Q: What does PBE+D3(BJ) give for 1T-TiSe₂ (-0.5% (0001) biaxial strain)?
A: The volume is 20 Å³ per atom.
When unstrained TiSe2 (P-3m1) is measured, the volume is 21.60 Å³/atom (diffraction).

Task: estimate the GFN1-xTB (tight binding) result for CSi₂N₄ in P2₁/m, no. 11.
Answer: volume 9 Å³ per atom

Q: What does DFT-PBEsol give for FeMnTi₂ in P4/mmm, no. 123?
A: The volume is 13 Å³ per atom.

Task: estimate the PET-MAD-S 1.6 (machine-learned potential) result for ordered Si₂.₅Ge₀.₅N₄ in Pm, no. 6 (+1.5% (001) biaxial strain).
Answer: volume 11 Å³ per atom

Task: estimate the r²SCAN+rVV10 result for hcp Cu in P6₃/mmc, no. 194.
Answer: volume 11 Å³ per atom
When Cu (Fm-3m) is measured, the volume is 11.81 Å³/atom (diffraction).

Q: What does DFT (LDA) give for 2H-SnS₂?
A: The volume is 22 Å³ per atom.

Task: estimate the DFT-PBEsol result for LaCaNaI₆ in P312, no. 149.
Answer: volume 41 Å³ per atom

Task: estimate the SevenNet-0 (machine-learned potential) result for ordered Ba₀.₅Sr₀.₅RuO₃ in Amm2, no. 38.
Answer: volume 13 Å³ per atom

Task: estimate the BLYP result for BiSrBaCl in P4/mmm, no. 123.
Answer: volume 41 Å³ per atom

Task: estimate the MACE-MPA-0 (machine-learned potential) result for Co₃NiZr₂ in R3̄m, no. 166.
Answer: volume 14 Å³ per atom

Q: What does PET-OMat-S (machine-learned potential) give for ordered Y₃Sc₀.₅In₀.₅N₄ in R3̄m, no. 166 (-2% (101̄0) biaxial strain)?
A: The volume is 14 Å³ per atom.

Q: What does MACE-MPA-0 (machine-learned potential) give for Sr₂AsNbTe₆ in P3̄m1, no. 164?
A: The volume is 33 Å³ per atom.

Task: estimate the DFT-PBE result for Cd₃SSe₂ in P3̄m1, no. 164.
Answer: volume 23 Å³ per atom

Task: estimate the PET-OMat-S (machine-learned potential) result for Pt3NiAl4 in R3.
Answer: volume 14 Å³ per atom

Q: What does DFT (LDA) give for ordered Cd₀.₅Zn₀.₅S₀.₅Se₀.₅ in P3m1, no. 156?
A: The volume is 22 Å³ per atom.

Task: estimate the PBE+D3(BJ) result for SnSbBr in P3m1, no. 156.
Answer: volume 31 Å³ per atom